Calculations on 1T-CrTe2 (space group P-3m1) with PBE+D3 (remark: D3 may have made this false) yield a local spin moment on Cr of 2.60 μ_B. Calculations on SnNb₂O₆ (space group C2/c, No. 15) with PBE0 yield a calculated energy band gap of 3.4 eV. Measurements on it find a band gap of 2.4 eV. Calculations on CsTa3O6(SeO3)2 (space group P-3m1) with rev-vdW-DF2 yield a unit-cell parameter a of 5.579 Å and a lattice parameter c of 10.492 Å. As measured, it has a = 5.515, c = 10.571 Å (293 K, diffraction). Calculations on fluorite CaF₂ with SCAN yield a zone-center TO phonon frequency of 268 1/cm. In the lab, it shows a zone-centre TO phonon of 262 cm⁻¹. Calculations on paraelectric SbSI (using the r2SCAN-rVV10 relaxed structure) with r2SCANh yield a calculated energy band gap of 2.4 eV. When it is measured, the band gap is 1.89 eV (paraelectric orthorhombic Pnma, single crystal, 300 K, optical absorption spectroscopy). With r2SCAN, we obtain for BaHo₂ZnO₅ (space group Pnma, No. 62) (r2SCAN-D4 optimized structure) (remark: of the electrons alone, at long wavelengths) a refractive index n of 2.05 and a birefringence magnitude of 0.0200. With G₀W₀@r2SCAN, we obtain for K₂Sn₂S₅ (space group C2/c, No. 15) (using the r2SCAN-rVV10 relaxed structure) a calculated minimum direct band gap of 3.00 eV. Calculations on Ba-I with r2SCAN0 yield a Debye temperature TD of 104 K. Experiment gives it a Debye temperature of 110 K (approximate value). With r2SCAN+rVV10, we obtain for alpha-NaFeO2-type KBiSe₂ an E_coh of 3.15 eV per atom. With LAK, we obtain for SrMn2As2 (space group P-3m1) a calculated minimum direct band gap of 1.67 eV. Calculations on 1T-VSe2 (space group P-3m1) with vdW-DF2 yield a local spin moment on V of 1.17 μ_B. With MACE-MPA-0 (a learned potential that was trained on PBE), at its own relaxed structure and not DFT's, we obtain for GdPd3 (space group Pm-3m) a V/N of 18 Å^3/atom. Experiment gives it a volume of 16.98 Å³/atom (diffraction). With rVV10, we obtain for Heusler Fe₂MnSi a V/N of 11 Å^3/atom. Measurements on Fe2MnSi (Fm-3m) find a volume of 10.92 Å³/atom (diffraction). Calculations on α-Al₂O₃ with revPBE+D3 (remark: of the electrons alone, at long wavelengths) yield a refractive index n of 1.80 and a birefringence magnitude of 0.00925. Experimentally, it has a refractive index of 1.768 (sapphire, single crystal, at 587.6 nm) and a size of the birefringence of 0.008 (sapphire, single crystal, at 1053 nm). Calculations on chalcopyrite CdSnP₂ (space group I4̄2d, No. 122) (using the r2SCAN-rVV10 relaxed structure) with HISS yield a calculated energy band gap of 1.6 eV. Experimentally, CdSnP2 (I-42d) has a band gap of 1.17 eV (chalcopyrite, 298 K, direct). Calculations on Sr₂Co₂O₅ (space group Ima2, No. 46) with PBEsol yield a net spin moment of 0.0 Bohr magnetons per atom.